First-principles data

| crystal | symmetry | experiment | method | remark | result |
|---|---|---|---|---|---|
| Bi₃CsSe₅ | Pnma | volume = 32.86 Å³/atom (293 K, diffraction) | optB86b-vdW | - | volume per atom 32.5 A^3/atom |
| Mg₇Si₄O₁₆H₂ | C2 | Mg1.75SiH0.5O4 (alloy, hydrous wadsleyite, Imma): bulk modulus = 153 GPa (single crystal, 298 K, K0' fixed at 4, X-ray diffraction) | PET-OMat, Reuss's bound at 300 K, on a structure that the potential relaxed and DFT didn't | - | B_0 120 GPa |
| stannite ZnCu₂GeSe₄ | I4̄2m | ZnCu2GeSe4 (tetragonal): band gap = 1.63 eV | optB86b-vdW | - | theoretical E_g 0.00 eV |
| Ti₂Na₂Sb₂O | I4/mmm | - | vdW-DF2 | - | Ti spin magnetic moment m_s 0.46 Bohr magnetons |
| B20 FeSi | - | highest zone-centre phonon = 436 cm⁻¹ (cubic B20, Raman scattering) | r2SCAN+D3 | without LO-TO splitting | highest-frequency Γ mode without LO–TO splitting 496 cm-1 |
| antifluorite Li₂O | - | volume = 8.18 Å³/atom (diffraction) | DFT-PBE | - | volume per atom 8.3 A^3/atom |
| rutile OsO₂ | - | - | LAK | - | Os spin magnetic moment m_s 0.91 Bohr magnetons |
| TmFeO3 | Pnma | - | DFT-HSE06 | 4f levels left out | theoretical E_g 3.67 eV |
| YbAgGe | P-62m | - | r2SCAN, corrected for spin-orbit coupling | - | ΔH_f -0.59 eV per atom |
| SrBi2O6 | P-31m | volume = 15.77 Å³/atom (diffraction) | PBE+D3 | - | volume per atom 16.2 A^3/atom |
| LiH | Fm3̄m | zone-centre LO phonon = 1120 cm⁻¹ (NaCl type, infrared reflectivity oscillator fit) | DFT (LDA) | - | highest Γ-point phonon frequency including LO-TO splitting 1099 cm-1; LO(Γ) frequency 1099 cm-1 |
| LaNi12B6 | Cmc21 | - | DFT-r2SCAN | - | magnetic moment per atom 0.00 μB/atom |
| FeB-type TiSi | - | a = 6.55, b = 3.64, c = 4.99 Å (published cell of synthetic TiSi, on the paper's own axes) | vdW-DF3-opt2 | - | lattice parameter along the a axis 6.502 Å; lattice parameter b 3.632 Å; lattice parameter c 4.984 Å |
| Eu₃S₄ | I4̄3d | - | r2SCAN+D3 | - | magnetic moment per atom 2.71 μB/atom |
| EuKGeS₄ | P2₁ | - | revPBE | - | Eu spin magnetic moment m_s 6.41 Bohr magnetons |
| gamma-Ni₂SiO₄ | - | formation enthalpy = -328 kcal/mol (spinel, 298 K) | MS2 | - | ΔH_f -1.83 eV per atom |
| BaIrO3 | Pm-3m | - | optB88-vdW | - | ΔH_f -1.78 eV per atom |
| alpha-AlTi₃C₂ | - | - | RPBE | - | ΔH_f -0.75 eV per atom |
| hcp Sc | - | shear modulus = 29.4 GPa (298 K), Young's modulus = 74.4 GPa (α, 300 K), Poisson's ratio = 0.279 (polycrystal, 295 K), C11 = 99.3 GPa (295 K, measured values compiled by Hearmon), C12 = 39.7 GPa (single crystal), C13 = 29.4 GPa (hcp, single crystal, 298 K) | DFT-PBEsol | - | modulus of elasticity in shear (isotropic) 34.6 GPa; isotropic modulus of elasticity E 86.5 GPa; effective isotropic Poisson ratio 0.249; elastic constant C11 107 GPa; elastic constant C12 39.0 GPa; elastic constant C13 29.6 GPa |
| α-WB | I4₁/amd | bulk modulus = 381 GPa (powder, radial X-ray diffraction in a diamond anvil cell to 36 GPa) | SCAN | - | B_0 367 GPa |
| mcconnellite (CrCuO₂) | - | volume = 10.91 Å³/atom (diffraction) | r2SCANh | - | volume per atom 10.8 A^3/atom |
| rocksalt SrTe | - | - | DFT-PBE | - | volume per atom 37.9 A^3/atom |
| Ti₆Na₂O₁₃ | C2/m | band gap = 3.5 eV (powder) | r2SCAN0 | - | theoretical E_g 5.82 eV |
| LuCoC2 | Amm2 | Debye temperature = 444 K (orthorhombic CeNiC2-type, calorimetric, low temperature specific heat) | PBE+D3 | - | longitudinal sound speed 5.86 km s⁻¹; transverse acoustic velocity 3.35 km s⁻¹; Debye temperature 491 K |